DFT-r2SCAN gives a dilute Zr solute in B2 NiAl (space group Pm-3m) (remark: it replaces Al; with a chemical potential of -1.14 eV for the replaced atom) an impurity solution energy relative to its pure element of -0.03 eV.
DFT-r2SCAN predicts that the (010) surface of NiUSe3 (space group Pnma) (ending in half a plane of Ni over Se) has a WF of 5.27 eV.
DFT-r2SCAN predicts that a pair made of a Sn dopant on a Ga site and a F dopant on a N site (Sn_Ga–F_N) in wurtzite gallium mononitride (space group P63mc, hexagonal) has a binding energy of the complex (F_N²⁺ + Sn_Ga¹⁺ ⇌ (F_N–Sn_Ga)³⁺, positive if bound) of -1.34 eV and a binding energy of the complex (F_N⁰ + Sn_Ga¹⁺ ⇌ (F_N–Sn_Ga)¹⁺, positive if bound) of 1.48 eV.
r2SCAN with HSE06 band edges predicts that a Cu self-interstitial (Cu_i) in 2H-copper scandium oxide (in the growth limit that most favours this defect) (remark: further charges may be stable) has a defect formation energy at the valence band maximum (q = +1) of 0.46 eV and a defect formation energy at the valence band maximum (q = -1) of 5.70 eV.
DFT-r2SCAN gives W2CoB2 (space group Immm) a mean atomic volume of 10.2 Å³ per atom. When W2CoB2 (Immm) is measured, the volume is 10.26 Å³/atom (diffraction).
DFT-HSE06 predicts that the (112) surface of Ag2CdGeTe4 (space group I-4) (ending in 3 Te over Ag2CdGe, from the bulk band edges) has a conduction band minimum below the vacuum level of 4.82 eV.
DFT-r2SCAN gives the neutral Zr vacancy (V_Zr) in ordered PbZr0.5Ti0.5O3 (space group I4mm, tetragonal) (zirconium chemical potential at its upper limit) a formation energy of the unrelaxed defect of 17.60 eV and a total magnetic moment change ΔM of 2 μ_B.
DFT-r2SCAN predicts that the CuAlGeS4(110) surface (space group I-4, tetragonal) (top layer a half layer of GeS2, then CuAlS2, from the bulk band edges) has a conduction band minimum below the vacuum level of 4.04 eV.
DFT-HSE06 gives a pair made of a Sc dopant on a Zr site and a N dopant on an O site (Sc_Zr–N_O) in monoclinic zirconium(IV) oxide (remark: the host may rearrange around N_O(+3)) a binding energy of the complex (N_O³⁺ + Sc_Zr¹⁻ ⇌ (N_O–Sc_Zr)²⁺, positive if bound) of 1.17 eV.
r2SCAN+rVV10 with HSE06 band edges predicts that the C vacancy (V_C) in CH10AlFN2O6P2 (space group Cmcm, orthorhombic) (remark: further charges may be stable) has a charge-state transition level (2+/0) referenced to the VBM of 1.51 eV, a charge-state transition level (2+/0) under the CBM of 5.83 eV, a charge-state transition level (0/2−) referenced to the VBM of 5.89 eV and a charge-state transition level (0/2−) under the CBM of 1.45 eV.
DFT-r2SCAN gives the CaNi3(01-12) surface (space group R-3m, rhombohedral) (top layer 3 Ni, then Ca) an E_surf of 1.51 J m-2.
r2SCAN with HSE06 band edges predicts that a Cr dopant on an Ag site (Cr_Ag) in Ag2SiO3 (silver metasilicate) (space group P212121, orthorhombic) (4a site at x = 0.1, y = 0.13, z = 0.62, in equilibrium with the competing phases the host would decompose into) (remark: further charges may be stable) has a ΔHf (EF = E_VBM + Eg/2) of 4.18 eV.
r2SCAN+rVV10 gives hole self-trapping in indium monoantimonide-I (remark: no self-trapped carrier was found) a self-trapping energy of 0.00 eV.
DFT-r2SCAN predicts that the Mg2Cu(010) surface (space group Fddd, orthorhombic) (top layer Mg, then Mg2Cu2) has an E_surf of 1.11 J m-2.
DFT-r2SCAN predicts that the Li2CuW2O8(101) surface (space group P-1, triclinic) (top layer O, then Li) has an outward shift δz of outer O atoms with respect to mid-slab of -0.06 angstrom.
DFT-HSE06 gives the SrFeF5(001) surface (space group P21/c, monoclinic) (top layer F, then F and F, from the bulk band edges) a valence band maximum below the vacuum level of 9.65 eV.